{"compound": "doubly ordered perovskite NaLaMgWO6", "space_group": "P2_1", "method": "HSE06 hybrid DFT", "calculated band gap [eV]": 4.75}
{"compound": "hexagonal CuScTe2", "space_group": "P6_3mc", "method": "HSE06 hybrid DFT", "calculated band gap [eV]": 0.88}
{"compound": "trigonal Na4Mg3Te", "space_group": "P321", "method": "r2SCAN meta-GGA", "formation energy [eV per atom]": -0.23}
{"compound": "Cd2SiO4", "space_group": "Fddd", "method": "r2SCAN meta-GGA", "electronic permittivity by r2SCAN": 3.66}
{"compound": "rhombohedral Sc3SbO7", "space_group": "R-3c", "system": "element: Sb", "method": "a learned potential, harmonic, on a structure that the potential relaxed and DFT didn't", "lowest optical phonon at Γ (negative if imaginary) by a learned potential [cm⁻¹]": -71, "highest phonon at Γ without the LO shift by a learned potential [cm⁻¹]": 770, "lowest phonon among the waves that double the cell (negative if imaginary) by a learned potential [cm⁻¹]": 50, "most imaginary phonon (negative, or 0 if there is none) by a learned potential [cm⁻¹]": -71, "top of the phonon spectrum by a learned potential [cm⁻¹]": 842}
{"compound": "tetragonal Cu2AuTaSe4", "space_group": "P-42m", "method": "r2SCAN meta-GGA", "density [g/cm³]": 7.00, "energy above competing phases [meV/atom]": 13, "cohesive energy [eV/atom]": 4.19}
{"compound": "β-mercury peroxide", "method": "r²SCAN+D4", "formation energy [eV per atom]": 0.00}
{"compound": "CaTiO3", "space_group": "R-3", "method": "r2SCAN meta-GGA", "volume [Å³ per atom]": 12.1, "experiment": "CaTiO3 (Pnma): volume 11.18 Å³/atom (298 K, diffraction)"}